MnCr2O8 (Pnnm) by r2SCAN+U → bulk modulus 38 GPa
beta-Ag₂Te (P2₁/c) by r2SCAN+rVV10 → bulk modulus 66 GPa; vs observed: bulk modulus = 66.48 GPa (monoclinic beta-Ag2Te, powder, 300 K, high-pressure XRD)
Li₄Ta₃NbO₁₂ (R3) by DFT (r2SCAN) → bulk modulus 129 GPa
CuMg₂AlSe₄ (Pmn2₁) by DFT (r2SCAN) → bulk modulus 58 GPa
Ca₃N (P3̄m1) by DFT (PBEsol) → bulk modulus 32 GPa
Mg₂HgS₃ (Cmc2₁) by r2SCAN+rVV10 → bulk modulus 61 GPa
ZnIn₂SnO₆ (Ibca) by DFT (r2SCAN) → bulk modulus 166 GPa
RbInTe₂ (I4/mcm) by r2SCAN+rVV10 → bulk modulus 21 GPa
Rb2Cu9CdV6O26 (Pm) by r2SCAN+U → bulk modulus 97 GPa
Sc2OsPb (Fm-3m) by DFT (r2SCAN) → bulk modulus 121 GPa
ZrSnSe4 (P-3m1) by r2SCAN+rVV10 → bulk modulus 34 GPa
Li₄Ni₃Ti₃Sb₂O₁₆ (C2/m) by r2SCAN+U → bulk modulus 123 GPa
SrSnTeO6 (P312) by DFT (r2SCAN) → bulk modulus 99 GPa
CaZrN₂ (R3̄m) by DFT (r2SCAN) → bulk modulus 175 GPa
RuBe₄ (Cmcm) by DFT (PBEsol) → bulk modulus 174 GPa
Li₄In₄Sn (I4/mmm) by r2SCAN+rVV10 → bulk modulus 39 GPa
Sc3Ga4 (Immm) by r2SCAN+rVV10 → bulk modulus 86 GPa
TmMoO₄F (P2₁/c) by r2SCAN+rVV10 → bulk modulus 102 GPa
Na2BaSiS4 (I-42m) by DFT (r2SCAN) → bulk modulus 37 GPa
MgHg2Se3 (Imm2) by r2SCAN+rVV10 → bulk modulus 52 GPa
cubic SrVO3 (Pm-3m) by r2SCAN+U → bulk modulus 194 GPa
Y₃AsTe₃ (P2₁/m) by r2SCAN+rVV10 → bulk modulus 45 GPa
Cd5Se4S (P3m1) by DFT (r2SCAN) → bulk modulus 53 GPa
La2NiP2 (P63/mmc) by DFT (PBEsol) → bulk modulus 101 GPa